According to DFT (PBEsol), Fe$_4$Si$_3$Ge (space group Im$\bar{3}$m) has a bulk modulus of 246 GPa.

At the SevenNet-0 (machine-learned potential) level, Hf2IrSi2 (space group Immm) shows a shear modulus (Hill average) of 45.82 GPa, a Young's modulus (Hill average) of 126.7 GPa, a Poisson's ratio (Hill average) of 0.383, a longitudinal speed of sound in a polycrystal of 4.460 km/s, a transverse speed of sound in a polycrystal of 1.945 km/s and an elastic Debye temperature of 256.3 K.

At the DFT (PBEsol) level, RhAg (space group Pm$\bar{3}$m) shows a volume of 15.3 Å³/atom.

At the BLYP level, FeCoSi$_2$ (space group P4/mmm) (remark: doubtful: it includes the strain energy of another functional's geometry) shows a formation energy of 0.00 eV/atom.

At the TM level, Co$_2$ZnGe$_2$ (space group P$\bar{3}$m1) shows a volume of 13.0 Å³/atom.

At the HISS level, In$_2$SbSe (space group P4/mmm) (remark: doubtful) shows a mean Fermi velocity of 10.41 10⁵ m/s.

At the HSE12 level, Cu$_3$Ga (space group I4/mmm) shows a density of states within about 0.2 eV of the Fermi level of 0.217 states/eV per atom and a mean Fermi velocity of 14.91 10⁵ m/s.

At the DFT (r2SCAN) level, BaLaPd$_2$P$_2$ (space group P$\bar{3}$m1) (under 1.5 GPa) (remark: without LO-TO splitting) shows a highest zone-center phonon frequency of 281 cm-1.

At the DFT (r2SCAN) level, K$_3$RbF$_4$ (space group Cmmm) (remark: doubtful) shows a hole mass (harmonic mean over directions) of 3.223 m_e.

At the DFT (r2SCAN) level, MgSc$_2$Se$_2$Te$_2$ (space group P1) (remark: without LO-TO splitting) shows a highest zone-center phonon frequency of 292 cm-1.

At the hybrid DFT (HSE06) level, Y$_2$CuO$_2$ (space group I4/mmm) shows an elastic constant C33 of 128.4 GPa, an elastic constant C44 of 13.04 GPa and a Poisson's ratio (Hill average) of 0.317.

At the DFT (r2SCAN) level, Cs$_4$Bi$_3$SbN$_4$ (space group Cm) shows a mean distance from Bi to its 3 nearest neighbours of 3.140 Å and a mean distance from Sb to its 3 nearest neighbours of 3.095 Å.

According to DFT-LDA, WSnS2Se2 (space group P-3m1) (on the lattice of VSnS2Se2) has a density of states within about 0.2 eV of the Fermi level of 0.263 states/eV per atom.

At the DFT (r2SCAN) level, BeLi$_2$SnS$_4$ (space group I$\bar{4}$) shows a volume of 19.7 Å³/atom.

At the r²SCAN+rVV10 level, Mg$_2$SnGeP$_4$ (space group I$\bar{4}$) (remark: doubtful) shows a mean electron effective mass of 0.41 m_e.

At the DFT (PBEsol) level, Mg$_2$ScAl (space group P4/mmm) (remark: without LO-TO splitting) shows a highest zone-center phonon frequency of 290 cm-1.

According to DFT-LDA, TiPdPb (space group F$\bar{4}$3m) has a lowest optical phonon at the zone centre (negative if imaginary) of 170.8 cm⁻¹ and a birefringence (extraordinary less ordinary index) of 0.000.

According to hybrid DFT (HSE06), VPt (space group P4/mmm) (ε$_{biax}$ = +1% in the (001) plane) (remark: without LO-TO splitting) has a highest zone-center phonon frequency of 238 cm-1.

At the optB88-vdW level, NiAl (space group Pmmn) shows a volume of 12.5 Å³/atom. Measurements on NiAl (Pm-3m) find a volume of 11.96 Å³/atom (diffraction).

According to hybrid DFT (HSE06), CaLa$_2$CoNi (space group Pm) (remark: doubtful: this method may have relaxed the cell to another structure than the given one) has an energy of mixing from CaLa2Ni2 and CaLa2Co2 in the Cmmm structure of 23.67 meV/atom.

At the WC level, BaAgSi$_3$ (space group I4mm) shows a density of states within about 0.2 eV of the Fermi level of 0.237 states/eV per atom.

At the DFT (PBEsol) level, Mg$_3$Al$_2$Se$_6$ (space group R3) shows a mean electronic relative permittivity of 5.261, a long-wavelength refractive index (mean over directions) of 2.294 and a birefringence (extraordinary less ordinary index) of 0.022.

At the DFT (PBEsol) level, TiCu$_3$ (space group P4/mmm) shows a density of 7.716 g/cm³, a mean distance to the nearest neighbour of 2.626 Å, a lattice constant a of 3.723 Å, a lattice constant c of 3.703 Å and a mean distance from the Ti site to its 12 nearest neighbours of 2.628 Å.

At the MACE-MPA-0 (machine-learned potential) level, BaMgTl$_2$Cl$_6$ (space group R$\bar{3}$) shows a bulk modulus of 19 GPa.